Computed values

1. rhodium diantimonide (space group P2_1/c): optB86b-vdW energy of formation -0.42 eV/atom
2. Cu2HgIn2S5 (space group C2): r2SCAN energy of formation -0.55 eV/atom
3. Rb3MnO3 (space group P2_1/c): r2SCAN energy of formation -1.66 eV/atom
4. CoSn(PO4)2 (space group C2/m): r2SCAN+U energy of formation -2.20 eV/atom
5. cubic Sc2O3 (space group Ia-3): r2SCAN energy of formation -3.87 eV/atom; vs lab value: formation enthalpy -1918.8 kJ/mol, or -3.9774 eV/atom (298 K)
6. NiIrO4 (space group Cmmm): r2SCAN energy of formation -0.96 eV/atom
7. dibismuth tritelluride (space group C2/m): r2SCAN+rVV10 energy of formation -0.20 eV/atom; vs lab value: Bi2Te3 (R-3m): formation enthalpy -78.24 kJ/mol (298 K)
8. CrB-type strontium monosilicide (space group Cmcm): r2SCAN energy of formation -0.55 eV/atom; vs lab value: formation enthalpy -103.4 kJ/mol (powder, 298 K, Knudsen effusion mass spectrometry and weight loss)
9. cubic indium digermanate: r2SCAN energy of formation -1.84 eV/atom
10. CaZnO2 (space group R-3m): HSE06 energy of formation -2.15 eV/atom
11. HfNb5 (space group Cmmm): r2SCAN energy of formation 0.04 eV/atom
12. La6CoTl2 (space group Amm2): r2SCAN+rVV10 energy of formation -0.27 eV/atom
13. ordered CuGa0.5Al0.5Se2 (space group I-4): r2SCAN energy of formation -0.67 eV/atom
14. Rb8SnO6 (space group P6_3cm): r2SCAN energy of formation -1.38 eV/atom
15. LaAlGe (space group I41md): r2SCAN energy of formation -0.81 eV/atom
16. ZnAlON (space group Pmc2_1): r2SCAN energy of formation -1.64 eV/atom
17. Li4Mn3Ti2O10 (space group P-1): r2SCAN+U energy of formation -2.53 eV/atom
18. LaCoSb2 (space group P4/nmm): PBEsol energy of formation -0.69 eV/atom
19. CuHg2GaSe4 (space group I-4): r2SCAN+rVV10 energy of formation -0.40 eV/atom
20. V4AlSn (space group Cmmm): r2SCAN energy of formation -0.20 eV/atom
21. La2InN (space group Cmcm): HSE06 energy of formation -0.98 eV/atom
22. Ru5Rh3 (space group Pmm2): r2SCAN+rVV10 energy of formation 0.00 eV/atom
23. inverse trirutile Cr2WO6 (space group P42/mnm): r2SCAN energy of formation -2.40 eV/atom
24. MnGe(P2O7)2 (space group P1): r2SCAN+U energy of formation -2.26 eV/atom
25. rock-salt LuBi (space group Fm-3m): r2SCAN+rVV10 energy of formation -0.93 eV/atom
26. omega-IrCu2Al7: r2SCAN energy of formation -0.42 eV/atom
27. Sc3Hf2Sb3 (space group P6_3/mcm): r2SCAN energy of formation -0.82 eV/atom
28. InSbBr6 (space group C2): r2SCAN+rVV10 energy of formation -0.82 eV/atom
29. chalcopyrite lithium aluminum ditelluride: r2SCAN+rVV10 energy of formation -0.83 eV/atom
30. iron thioaluminate (space group P-3m1): r2SCAN+rVV10 energy of formation -1.01 eV/atom
31. Hf5BN4 (space group I4/m): r2SCAN energy of formation -1.72 eV/atom
32. divanadium pentoxide (space group Pnma): HSE06+D3 energy of formation -2.24 eV/atom; vs lab value: V2O5 (Pmmn): formation enthalpy -373 kcal/mol (298 K)